DFT results

HSE06 hybrid DFT predicts that SrSb$_2$O$_6$ (strontium metaantimonate) (C2/m, #12) has an atomic volume of 15 Å³ per atom. Experimentally, SrSb2O6 (P-31m) has a volume of 14.35 Å³/atom (294 K, diffraction). PBEsol with the coupling to phonons gives Al$_2$Li (I4/mmm, #139) a Sommerfeld constant γ of 3.49 mJ/(mol K²). vdW-DF3-opt2 gives ZrTe$_3$ (zirconium tritelluride) (Cmcm, #63) a ΔE$_f$ of -0.6 eV per atom. G0W0 from r²SCAN predicts that Na$_2$GeO$_3$ (sodium germanate) (Cmc2$_1$, #36) has a lowest direct r2SCAN+G0W0 bandgap of 6.50 eV and a r2SCAN-based G0W0 direct–fundamental gap difference of 0.25 eV.